Computed values

Formula, Space group, Case, Functional, Result, lab value
Zn3Hg3Se4Te2, No. 8, (100)-plane biaxial strain: -0.8%, HSE, unit-cell edge length a 16.00 angstrom; length of lattice vector b 4.269 angstrom; lattice parameter c 10.19 angstrom; density 6.776 g/cm³; avg. NN distance r_NN 2.555 angstrom; minimum first-shell distance around Te 2.615 angstrom, -
Al4Ga2P3As3, No. 8, -, r²SCAN, unit-cell edge length a 20.46 angstrom; length of lattice vector b 3.940 angstrom; lattice parameter c 6.820 angstrom; density 3.620 g/cm³; avg. NN distance r_NN 2.390 angstrom; conventional unit-cell parameter β 109.4 deg, -
Al4NiPt2, No. 166, -, r²SCAN, unit-cell edge length a 4.192 angstrom; lattice parameter c 20.38 angstrom; density 8.942 g/cm³; avg. NN distance r_NN 2.538 angstrom, -
CoPdNi, Imm2, -, GGA-PBEsol, unit-cell edge length a 2.590 angstrom; length of lattice vector b 3.538 angstrom; lattice parameter c 7.799 angstrom; density 10.41 g/cm³; avg. NN distance r_NN 2.502 angstrom; minimum first-shell distance around Co 2.487 angstrom, -
CoAuO2, No. 194, -1.5% uniaxial strain parallel to [0001], HSE, unit-cell edge length a 2.904 angstrom; density 11.02 g/cm³; avg. NN distance r_NN 1.947 angstrom; mean transverse strain ε_trans 0.454 %, -
Al4Ga4Se7S, No. 156, under an applied pressure of 4.5 GPa, HSE06+D3, unit-cell edge length a 3.641 angstrom; lattice parameter c 30.59 angstrom; density 4.595 g/cm³; avg. NN distance r_NN 2.396 angstrom; minimum first-shell distance around Se 2.397 angstrom; distance from Se to its farthest first-shell neighbor 2.416 angstrom, -
CuAg, No. 123, -, GGA-PBEsol, unit-cell edge length a 2.782 angstrom; lattice parameter c 3.631 angstrom; density 10.13 g/cm³; avg. NN distance r_NN 2.677 angstrom, CuAg (amorphous): density = 9.75 g/cm³ (metallic glass)
brownmillerite Sr2In2O5, Ima2, -1.5% uniaxial strain along [010], HSE, unit-cell edge length a 15.96 angstrom; length of lattice vector b 5.982 angstrom; lattice parameter c 5.864 angstrom; density 5.753 g/cm³; avg. NN distance r_NN 2.157 angstrom; minimum first-shell distance around In 2.022 angstrom, "Sr2In2O5 (Ima2): a = 15.84, b = 6.049, c = 5.81 Å (diffraction, on the paper's own axes)"
IrSr2O4, No. 123, -, r²SCAN, unit-cell edge length a 5.831 angstrom; lattice parameter c 3.391 angstrom; density 6.212 g/cm³; avg. NN distance r_NN 2.130 angstrom; minimum first-shell distance around Ir 1.913 angstrom; distance from Ir to its farthest first-shell neighbor 1.913 angstrom, -
PdZrSi, No. 62, (001)-plane biaxial strain: +4.5%, r²SCAN, unit-cell edge length a 6.934 angstrom; length of lattice vector b 4.075 angstrom; lattice parameter c 7.394 angstrom; density 7.177 g/cm³; avg. NN distance r_NN 2.606 angstrom; minimum first-shell distance around Zr 2.805 angstrom, "PdZrSi (Pnma): a = 6.59, b = 3.89, c = 7.57 Å (quoted from experiment, on the paper's own axes)"
TaTi2Se4Te2, P3m1, +2% biaxial strain in the (0001) plane, r2SCAN+D3(BJ), unit-cell edge length a 3.622 angstrom; lattice parameter c 19.89 angstrom; density 6.229 g/cm³; avg. NN distance r_NN 2.667 angstrom; minimum first-shell distance around Ti 2.604 angstrom; distance from Ti to its farthest first-shell neighbor 2.614 angstrom, -
CdZnMg4O6, No. 5, -, HSE, unit-cell edge length a 5.312 angstrom; length of lattice vector b 9.152 angstrom; lattice parameter c 5.292 angstrom; density 5.093 g/cm³; avg. NN distance r_NN 2.079 angstrom; conventional unit-cell parameter β 109.9 deg, -
C14H16Cu2N8S4, P-1, at 1.5 GPa, r2SCAN+D3(BJ), unit-cell edge length a 6.943 angstrom; length of lattice vector b 8.169 angstrom; lattice parameter c 8.602 angstrom; density 2.105 g/cm³; avg. NN distance r_NN 1.223 angstrom; minimum first-shell distance around C 1.078 angstrom, "C14H16Cu2N8S4 (P-1): a = 7.668, b = 8.251, c = 8.861 Å (100 K, X-ray diffraction, on the paper's own axes)"
Ni6Rh2Mn, No. 12, -, GGA-PBEsol, unit-cell edge length a 10.73 angstrom; length of lattice vector b 3.530 angstrom; lattice parameter c 5.656 angstrom; density 10.02 g/cm³; avg. NN distance r_NN 2.471 angstrom; conventional unit-cell parameter β 108.6 deg, -
Ti4CoS8, C2/m, -, GGA-PBEsol, unit-cell edge length a 10.96 angstrom; length of lattice vector b 6.674 angstrom; lattice parameter c 7.893 angstrom; density 4.009 g/cm³; avg. NN distance r_NN 2.327 angstrom; conventional unit-cell parameter β 133.3 deg, "b = 6.804 Å (neutron powder diffraction, on the paper's own axes)"
CuPtSr2, No. 194, (0001)-plane biaxial strain: -3%, r²SCAN, unit-cell edge length a 4.232 angstrom; lattice parameter c 15.86 angstrom; density 5.855 g/cm³; avg. NN distance r_NN 2.803 angstrom; minimum first-shell distance around Pt 2.444 angstrom; distance from Pt to its farthest first-shell neighbor 2.444 angstrom, -